Computed values

Formula	Space group	Case	Theory	Result	expt.
MnNiAl2	P4/mmm	-	DFT (r2SCAN)	density 5.48 g/cc; ΔE vs. competing phases 9 meV/atom; cohesive energy 4.26 eV per atom; DOS at the Fermi level 0.46 per eV per atom	-
K2UZrO6	Fm-3m	-	hybrid DFT (HSE06)	calculated band gap 3.87 eV	-
IrSbS	Pmn2_1	-	hybrid DFT (HSE06)	calculated band gap 1.26 eV	-
Rb2NaAlCl6	Fm-3m	-	DFT (PBEsol)	mean atomic volume 25.5 Å³/atom	-
ScInS2	P6_3/mmc	-	r2SCAN, averaged at 300 K	⟨mh*⟩ 0.32 m0	-
Y2C2I	C2/m	-	r2SCAN+rVV10	mean atomic volume 20.6 Å³/atom	-
K2Pb2Hg4S7	P-42_1m	element: K	a learned potential, harmonic, on a structure that the potential relaxed and DFT didn't	lowest zone-center optical phonon frequency (MLIP, imaginary shown as negative) 10 1/cm; maximum phonon frequency at Γ from a machine-learned interatomic potential (no NAC) 309 1/cm; lowest cell-doubling zone-boundary phonon frequency (MLIP, imaginary modes shown as negative) 13 1/cm; frequency of the most unstable phonon mode with a machine-learned interatomic potential (negative, or 0 if all modes are stable) 0 1/cm; upper limit of the phonon spectrum predicted by an ML potential 309 1/cm; MLIP-predicted mean phonon wavenumber 133 1/cm	-
Bi4CdTe7	P-3m1	-	HSE06 with spin-orbit coupling	offset of the lowest direct bandgap above the fundamental bandgap (HSE06 hybrid functional with spin–orbit interaction) 0.00 eV; SOC-induced band gap narrowing (HSE06) 0.82 eV	-
LaOsGe3	I4mm	-	DFT (r2SCAN)	E_f -0.56 eV per atom	-
Ge2SeSF4	Imm2	-	r2SCAN+D4	mean atomic volume 18.1 Å³/atom	-
ThGeTe	I4/mmm	-	r2SCAN+D4	lowest plasma energy Ep over electric-field directions 1.65 eV; localized surface plasmon resonance quality factor −ε1/ε2 at 633 nm 0.00; reflectivity at 633 nm 33 %; solar absorptivity of a planar surface 55 %; visible light transmittance of a 10 nm thick film 35 %	-
TlAuCl4	C2/c	-	hybrid DFT (HSE06)	calculated smallest direct band-gap energy Eg,dir 2.33 eV	-
wurtzite InN	P63mc	-	DFT (r2SCAN)	calculated band gap 0.07 eV	band gap 0.7 eV (photoluminescence)
Ni2CuBe2Si	P-3m1	-	DFT (r2SCAN)	density 6.43 g/cc; ΔE vs. competing phases 23 meV/atom; cohesive energy 4.61 eV per atom; DOS at the Fermi level 0.34 per eV per atom	-
LaAcCl4F2	P-6m2	-	hybrid DFT (HSE06)	calculated band gap 5.95 eV	-
ScZrN2	I41/amd	-	DFT (r2SCAN)	r2SCAN square-wire resistivity ρ (w = 8 nm, T = 300 K) 21.4 micro-ohm cm	-
Li3TiO3F	Pmn2_1	-	DFT (r2SCAN)	E_f -2.82 eV per atom	-
Ba2PdTe4	Immm	-	r2SCAN+rVV10	optical transmission window width above the lowest-energy plasmon 0.16 eV; photon-energy span of the hyperbolic band 1.20 eV; C* (CIE L*C*h) 3; perceptual lightness L* 64; CIELAB a* 3; b* -1	-
Ca5Sb2O2	P4/mmm	-	r2SCAN+rVV10	E_f -2.12 eV per atom	-
Zr3Te4S2	P3m1	-	r2SCAN with spin-orbit coupling	average band spin splitting at the Fermi energy calculated with r2SCAN 7 meV	-
Cs3Pb2I2Br5	I4/mmm	-	DFT (r2SCAN)	electronic dielectric permittivity εel (r2SCAN meta-GGA) 3.92	-
LiHgB3O6	P2_1/c	-	r2SCAN, of the electrons alone, at long wavelengths	refractive index 1.715; Δn 0.216	-
ThFe4P12	Im-3	-	DFT (r2SCAN)	electronic contribution to the dielectric constant 19.64; lowest optical phonon frequency 95 1/cm; highest zone-centre vibrational frequency including the LO shift 446 1/cm; refractive index for light polarised along the slowest principal axis 4.43; mean Born dynamical charge on Fe -7.33 e	-
YP2O6F	I2_12_12_1	-	DFT (LDA)	static dielectric constant ε0 6.7	-